{"formula": "PtCo2Ti2", "sg": "Cmcm, orthorhombic", "xc": "r²SCAN", "resistivity–mean free path product along the worst axis [×10⁻¹⁶ Ω m²]": 119}
{"formula": "CoGaGe", "sg": "F-43m", "xc": "r²SCAN", "interband ε_2 at 3 eV": 16, "interband ε_2 at 5 eV": 15}
{"formula": "Al2ZnPd4Ca", "sg": "R-3m, rhombohedral", "xc": "r²SCAN", "first-neighbor distance r(Pd–Zn) [Å]": 2.46, "first-neighbor distance r(Pd–Al) [Å]": 2.57, "first-neighbor distance r(Ca–Pd) [Å]": 3.04}
{"formula": "Ru2Ca2B2C", "sg": "C2/m, monoclinic", "xc": "r²SCAN", "⟨V_Bader⟩(Ca) [Å^3]": 13.6, "⟨V_Bader⟩(Ru) [Å^3]": 18.8, "⟨V_Bader⟩(B) [Å^3]": 15.7, "⟨V_Bader⟩(C) [Å^3]": 13.6}
{"formula": "AgBa2Si", "sg": "Amm2, orthorhombic", "xc": "r²SCAN", "principal component of the electric field gradient at the silver site [×10²¹ V/m²]": -18.3, "η_Q(Ag)": 0.04, "principal component of the electric field gradient at the silicon site [×10²¹ V/m²]": -1.82, "η_Q(Si)": 0.72}
{"formula": "RbSb2Se4", "sg": "P-1, triclinic", "xc": "r2SCAN+rVV10", "elastic tensor component C44 [GPa]": 22.1, "elastic tensor component C55 [GPa]": 11.0, "elastic tensor component C66 [GPa]": 12.9, "elastic tensor component C14 [GPa]": -0.7, "elastic tensor component C15 [GPa]": -1.9, "elastic tensor component C16 [GPa]": 9.4}
{"formula": "SnTiS3", "sg": "Pnma, orthorhombic", "xc": "r2SCAN+rVV10", "m_h* (∥ a) [m_e]": 0.41, "hole effective mass along b [m_e]": 0.65, "hole eff. mass (c direction) [m_e]": 1.0}
{"formula": "K2GeI2Cl2", "sg": "I4/mmm, tetragonal", "xc": "r2SCAN+rVV10", "enthalpy of formation [eV/atom]": -1.4}
{"formula": "BiBa6Sb2P", "sg": "P21/c, monoclinic", "xc": "HSE06", "calculated smallest direct band-gap energy E_g,dir [eV]": 1.20, "calculated band-gap energy (incl. SOC) [eV]": 0.92, "calculated lowest direct energy gap with spin–orbit effects [eV]": 0.98}
{"formula": "GeV4S8", "sg": "F-43m", "xc": "HSE06", "calculated electronic band gap [eV]": 1.0, "experimental value": "band gap = 0.35 eV (cubic lacunar spinel, single crystal, 300 K, infrared reflectivity)"}
{"formula": "indium monoselenide", "sg": "C2/m, monoclinic", "xc": "r2SCAN+rVV10 shifted to the HSE06 gap", "calculated blueshift of the absorption onset from the bandgap [eV]": 0.06, "direct absorption onset at α = 10 μm⁻¹ [eV]": 2.67, "direct absorption coefficient at 589 nm [per μm]": 3.8, "ideal PCE at 0.5 μm absorber thickness (direct transitions only) [%]": 22.6}
{"formula": "BiAm3Ru4O14", "sg": "R-3m", "xc": "r²SCAN", "Bi 6s projected DOS at the Fermi level (states/eV per Bi atom)": 0.039, "Bi 6p projected DOS at the Fermi level (states/eV per Bi atom)": 0.025, "Am 6d projected DOS at the Fermi level (states/eV per Am atom)": 0.018, "Am 5f projected DOS at the Fermi level (states/eV per Am atom)": 0.44, "Ru 4d projected DOS at the Fermi level (states/eV per Ru atom)": 0.82, "O 2p projected DOS at the Fermi level (states/eV per O atom)": 0.11}
{"formula": "VTaGaO6", "sg": "P42nm, tetragonal", "xc": "r2SCAN+U", "m_h (∥ ab) [m_e]": 9.3, "hole eff. mass (c direction) [m_e]": 10}
{"formula": "SrAt3", "sg": "P21/m, monoclinic", "xc": "HSE06", "calculated band-gap energy (incl. SOC) [eV]": 0.00}
{"formula": "Ta4MnGe", "sg": "P4/mcc", "xc": "r²SCAN", "principal component of the electric field gradient at the tantalum site [×10²¹ V/m²]": 13.3, "η_Q(Ta)": 0.73, "Ta NQCC (absolute value) [MHz]": 1020, "Ta NQR frequency ν_NQR (highest line) [MHz]": 206, "principal component of the electric field gradient at the manganese site [×10²¹ V/m²]": -1.52, "η_Q(Mn)": 0.00}
{"formula": "C18H14BrNO2", "sg": "P-1", "xc": "r2SCAN+rVV10 shifted to the HSE06 gap", "refractive index for 589 nm light polarised at an angle of 27° to the a-axis": 1.56, "refractive index at 589 nm at 48° to the c axis": 2.08, "refractive index at 589 nm at 42° to the c axis": 2.50}
{"formula": "ThAc2LaP4", "sg": "P2/m, monoclinic", "xc": "r2SCAN+rVV10", "Th NQCC (absolute value) [MHz]": 306, "Th NQR frequency ν_NQR (highest line) [MHz]": 89.1}
{"formula": "Al4AuAg3Sr2", "sg": "P-4m2, tetragonal", "xc": "r²SCAN", "per-atom electron population of the occupied Ag(4d) states": 9.8, "mean energy of the filled silver 4d states measured from the Fermi level [eV]": -5.50, "per-atom electron population of the occupied Au(5d) states": 9.6, "mean energy of the filled gold 5d states measured from the Fermi level [eV]": -5.23, "per-atom electron population of the occupied Al(3p) states": 2.6, "mean energy of the filled aluminum 3p states measured from the Fermi level [eV]": -2.49}
{"formula": "C10H14", "sg": "P21/c, monoclinic", "xc": "r2SCAN+rVV10", "volume per atom [Å3/atom]": 9, "experimental value": "volume = 9.38 Å³/atom (220 K, diffraction)"}
{"formula": "MgAg7F12", "sg": "R-3, rhombohedral", "xc": "r²SCAN", "remark": "metallic, and in good metals electrons carry most of the heat", "bulk-to-shear modulus ratio": 2.79, "longitudinal sound velocity [km/s]": 2.83, "shear sound velocity [km/s]": 1.39, "average acoustic velocity [km/s]": 1.56, "Debye temperature θ_D [K]": 171, "theoretical minimum κ_L [W m⁻¹ K⁻¹]": 0.42}
{"formula": "PN4H8Cl", "sg": "Pbcn, orthorhombic", "xc": "HSE06", "calculated smallest direct band-gap energy E_g,dir [eV]": 6.51, "calculated band-gap energy (incl. SOC) [eV]": 6.50}
{"formula": "Th2Zn17-type Al2Fe15Sm2", "sg": "R-3m, rhombohedral", "xc": "r²SCAN", "shear modulus [GPa]": 63.1, "Young's modulus of elasticity [GPa]": 161, "Poisson's ratio (μ)": 0.28, "crystal density [g/cm3]": 7.33, "hydrostatic bulk modulus [GPa]": 120, "A_U": 0.02}
{"formula": "GaNiLa3", "sg": "C2/m, monoclinic", "xc": "r²SCAN", "d_NN(Ga–Ga) [Å]": 2.52, "d_NN(Ni–Ni) [Å]": 2.62, "first-neighbor distance r(La–Ni) [Å]": 2.88, "d_NN(La–La) [Å]": 3.13}
{"formula": "Zn2TeSe", "sg": "Cm", "xc": "r2SCAN+rVV10 shifted to the HSE06 gap", "refractive index at 589 nm at 4° to the c axis": 2.86, "refractive index n for 589 nm light polarised nearly normal to the b–c plane": 2.87, "n_b(589 nm)": 2.90}